DFT results

Compound, Space group, System, Functional, Remark, Result, experiment
Pb6CdSTe6, "R3m, No. 160", +1% biaxial strain in the (0001) plane, r²SCAN, -, theoretical minimum direct band gap 0.910 eV, -
TiAl2, "I41/amd, No. 141", -0.75% biaxial strain in the (001) plane, EAM (force field), -, V/N 16 A^3/atom, unstrained TiAl2 (Cmmm): volume = 16.09 Å³/atom (diffraction)
delafossite copper gallium oxide, -, +2.25% shear strain between [1-100] and [0001], SOGGA11, doubtful, harmonic mean of the directional hole effective masses 1.016 m0, -
Sn2GeSi5, Amm2, -, GGA-PBEsol, -, bulk modulus B 73 GPa, -
Ga2As2Se3Te3, "P2/m, No. 10", "+1% uniaxial strain along [010], other dimensions held", MS0, -, theoretical Eg 0.0 eV, -
cubic perovskite cesium cadmium chloride, -, -, GGA-PBEsol, -, νH 0.303; longitudinal sound speed in the polycrystalline material 3.745 km/s; vt (polycrystal) 1.992 km/s; ΘD (elastic) 218.1 K, -
Ag5Au2, "C2/m, No. 12", +2% biaxial strain in the (100) plane, WC, -, theoretical Eg 0.0 eV, -
CaLi2Al, P63/mmc, -, PET-OMAD-S (machine-learned potential), -, E_form 0.0 eV/atom, -
C4H4As8, "P21/c, No. 14", at 4 GPa, rVV10, -, V/N 16 A^3/atom, -
AuC6F5, "Cmcm, No. 63", -, rSCAN, -, electron effective mass m* 0.92 m0, -
AgCNSe, "Pnnm, No. 58", -1.2% biaxial strain in the (010) plane, HSE12, -, theoretical minimum direct band gap 3.490 eV, -
BaTiS4, "C2/c, No. 15", -, r²SCAN, doubtful, harmonic mean of the directional hole effective masses 1.148 m0, -